DFT results

At the DFT-r2SCAN level, vanadium monohydride (space group Cccm, no. 66) shows an E_form of -0.27 eV per atom. According to r2SCAN+rVV10, Tl2SiTe4 (space group Pnma, no. 62) has an E_form of -0.20 eV per atom. At the r2SCAN+rVV10 level, DyInI3Br (space group P21/c, no. 14) shows an E_form of -1.33 eV per atom. At the DFT-r2SCAN level, Ba3LaAlGeO8 (space group Pc, no. 7) shows an E_form of -3.04 eV per atom. According to DFT-r2SCAN, SrCa2PbSe3S (space group P4/mmm, no. 123) has an E_form of -1.91 eV per atom. According to DFT-r2SCAN, Sc2ReRu (space group Fm-3m, no. 225) has an E_form of -0.11 eV per atom. At the DFT-r2SCAN level, RhGa3 (space group Cmcm, no. 63) shows an E_form of -0.45 eV per atom. In the lab, RhGa3 (P42/mnm) shows a formation enthalpy of -179 kJ/mol, or -0.465 eV per atom (by direct synthesis calorimetry). At the DFT-r2SCAN level, Zr2Sn (space group I4/mcm, no. 140) shows an E_form of -0.50 eV per atom. At the DFT-r2SCAN level, CsK2Fe8Te8 (space group Immm, no. 71) shows an E_form of -0.42 eV per atom. According to DFT-HSE06, RhIr2 (space group C2/m, no. 12) has an E_form of -0.02 eV per atom. According to optB86b-vdW, BiInS2 (space group P63/mmc) has an E_form of -0.41 eV per atom. According to r2SCAN+rVV10, LaBN2 (space group Cmc21, no. 36) has an E_form of -1.56 eV per atom. At the r2SCAN+rVV10 level, ruarsite (RuAsS) (space group P21/c, no. 14) shows an E_form of -0.62 eV per atom. At the r2SCANh level, Ba3Nb5O14N (space group Pc) shows an E_form of -2.98 eV per atom. At the r2SCAN+rVV10 level, ScMgAl2 (space group P3m1, no. 156) shows an E_form of -0.28 eV per atom. At the r2SCAN+rVV10 level, GaSi2AsTe6 (space group R3, no. 146) shows an E_form of -0.13 eV per atom.